Calculated properties

Calculations on HfRu3N4 [Pm-3m] with r2SCAN+D3(BJ) yield a heat of formation of -0.07 eV atom⁻¹.
Calculations on In<sub>2</sub>Ga<sub>2</sub>P<sub>3</sub>As [R3m] with GFN1-xTB (tight binding) (remark: without LO-TO splitting) yield a top zone-centre optical mode of 359 cm-1.
Calculations on CsBeP [P-6m2] with PBEsol yield a heat of formation of -0.37 eV atom⁻¹.
With LDA+U, we obtain for magnesium oxide (MgO) [P6<sub>3</sub>mc] a volume per atom of 11.6 Å3/atom. Experiment gives MgO (Fm-3m) a volume of 9.33 Å³/atom (298 K, diffraction).
With r2SCAN+rVV10, we obtain for stannous chloride (SnCl<sub>2</sub>) [C2/m] a lowest zone-center optical phonon frequency (negative if imaginary) of -33.89 cm-1.
With HSE06, we obtain for ZrAu<sub>5</sub>Sb [P4/mmm] (remark: without LO-TO splitting) a top zone-centre optical mode of 175 cm-1.
Calculations on TiTaWAg [P4mm] (on the lattice of TiTaWRu) with PBEsol yield a room-temperature resistivity of 29.0 uOhm cm.
Calculations on Zr3Rh6Fe2Co [C2/m] with r2SCAN (remark: not the ground state; doubtful) yield a heat of formation of -0.58 eV atom⁻¹.